Computed values

* ordered Mg₀.₂₅Zn₀.₇₅S₀.₇₅Te₀.₂₅ in P3m1: DFT (PBEsol) calculated largest Eg near the Fermi energy 0.317 eV, calculated highest occupied to lowest unoccupied eigenvalue gap 0.317 eV
* SrLaAlO4 in I4mm, Br substituting for O (site 2 of 3), 1 in 20: PW91 calculated largest Eg near the Fermi energy 3.026 eV, calculated highest occupied to lowest unoccupied eigenvalue gap 0.000 eV
* ordered Sb₂S₁.₅Se₀.₅Te, nanosheet: HSEsol calculated largest Eg near the Fermi energy 1.016 eV, calculated highest occupied to lowest unoccupied eigenvalue gap 1.016 eV
* GeBi₂Sb₂Te₇ in P-3m1: HSE06@PBE calculated largest Eg near the Fermi energy 0.449 eV, calculated highest occupied to lowest unoccupied eigenvalue gap 0.449 eV
* CaPbS2 in R-3m: r2SCAN meta-GGA calculated largest Eg near the Fermi energy 2.130 eV, calculated highest occupied to lowest unoccupied eigenvalue gap 2.130 eV
* ordered AlAs₀.₈₇₅Sb₀.₁₂₅ in C2, substitutional Sn on the As site (SnAs) (site 1 of 4), dopant: Sn, 14.3%: PBEsol+D3 calculated largest Eg near the Fermi energy 0.605 eV, calculated highest occupied to lowest unoccupied eigenvalue gap 0.000 eV
* ordered W₀.₇₅Mo₀.₂₅O₃ in P4, neutral Mo-on-W antisite (MoW) (site 3 of 3), 32 atoms per supercell: DFT (PBEsol) calculated largest Eg near the Fermi energy 0.677 eV, calculated highest occupied to lowest unoccupied eigenvalue gap 0.677 eV
* TaNbO₅ in Pm: DFT (PBEsol) calculated largest Eg near the Fermi energy 1.772 eV, calculated highest occupied to lowest unoccupied eigenvalue gap 1.772 eV
* ordered Sn₀.₅Si₀.₂₅Ge₀.₂₅O₂ in Immm, neutral O-site vacancy (VO) (next to 1 Si and 2 Sn), 24 atoms per supercell: HSE06@PBE calculated largest Eg near the Fermi energy 2.182 eV, calculated highest occupied to lowest unoccupied eigenvalue gap 2.182 eV
* ordered GaP₀.₅As₀.₅ in Cm, substitutional Sn on the Ga site (SnGa) (site 5 of 6), dopant: Sn, 8.33%: DFT (PBEsol) calculated largest Eg near the Fermi energy 0.735 eV, calculated highest occupied to lowest unoccupied eigenvalue gap 0.000 eV [lab value: undoped GaP0.5As0.5 (alloy, F-43m): band gap 2.0 eV (300 K)]
* layered LiNbO₂, +1% biaxial strain in the (0001) plane: r2SCAN meta-GGA calculated largest Eg near the Fermi energy 1.706 eV, calculated highest occupied to lowest unoccupied eigenvalue gap 1.706 eV
* ordered Sb₂S₀.₅Se₂.₅, neutral Se-site vacancy (VSe) (site 2 of 3) in a sheet, 20 atoms per supercell: HSE06 hybrid DFT calculated largest Eg near the Fermi energy 0.571 eV, calculated highest occupied to lowest unoccupied eigenvalue gap 0.571 eV
* ordered In₀.₅Ga₀.₅AlO₃ in R3, neutral In-on-Ga antisite (InGa), 40 atoms per supercell: DFT (PBEsol) calculated largest Eg near the Fermi energy 3.164 eV, calculated highest occupied to lowest unoccupied eigenvalue gap 3.164 eV
* Cd₆SSe₅ in P3m1: HSE06@PBE calculated largest Eg near the Fermi energy 1.474 eV, calculated highest occupied to lowest unoccupied eigenvalue gap 1.474 eV
* Mg3ZnO4 in R-3m: HSEsol calculated largest Eg near the Fermi energy 4.806 eV, calculated highest occupied to lowest unoccupied eigenvalue gap 4.806 eV
* Ga₂InN₃ in R3: HSE06@PBE calculated largest Eg near the Fermi energy 1.952 eV, calculated highest occupied to lowest unoccupied eigenvalue gap 1.952 eV
* PbSiO₃ in Pm-3m: PBE+D3(BJ) calculated largest Eg near the Fermi energy 1.220 eV, calculated highest occupied to lowest unoccupied eigenvalue gap 1.220 eV
* InGaAl2P4 in P3m1: DFT (PBEsol) calculated largest Eg near the Fermi energy 1.064 eV, calculated highest occupied to lowest unoccupied eigenvalue gap 1.064 eV
* Sr₂NiTeO₆ in I4/m, substitutional K on the Sr site (KSr), site fraction 1/10: HSE06 hybrid DFT (remark: not the ground state) calculated largest Eg near the Fermi energy 3.229 eV, calculated highest occupied to lowest unoccupied eigenvalue gap 0.000 eV, net spin magnetisation per cell 9 μB, largest single-site spin moment (m_max) 1.665 μB [lab value: Sr2NiTeO6 (C2/m): optical gap 3.97 eV (at room temperature, by diffuse reflectance, on a powder)]
* ordered Mg₀.₄Cd₀.₂Zn₀.₄O in R3m, neutral Cd-on-Mg antisite (CdMg) (site 2 of 2), 30 atoms per supercell: HSE06@PBE calculated largest Eg near the Fermi energy 2.003 eV, calculated highest occupied to lowest unoccupied eigenvalue gap 2.003 eV
* Mg₃H₄O₅ in P-3m1, substitutional Bi on the Mg site (BiMg) (site 1 of 2), site fraction 1/12: r2SCAN+rVV10 calculated largest Eg near the Fermi energy 1.835 eV, calculated highest occupied to lowest unoccupied eigenvalue gap 0.523 eV
* ordered Na₀.₅Li₀.₅Ta₀.₅Nb₀.₅O₃ in R3, substitutional Pb on the Li site (PbLi), site fraction 1/4: DFT (PBEsol) calculated largest Eg near the Fermi energy 2.333 eV, calculated highest occupied to lowest unoccupied eigenvalue gap 0.000 eV
* ordered Ge₁.₅Si₁.₅N₄ in P-6: HSEsol calculated largest Eg near the Fermi energy 4.393 eV, calculated highest occupied to lowest unoccupied eigenvalue gap 4.393 eV
* BiI in P-1: r2SCAN+D3(BJ) calculated largest Eg near the Fermi energy 0.914 eV, calculated highest occupied to lowest unoccupied eigenvalue gap 0.914 eV [lab value: BiI (C2/m): band gap 0.09 eV (ARPES)]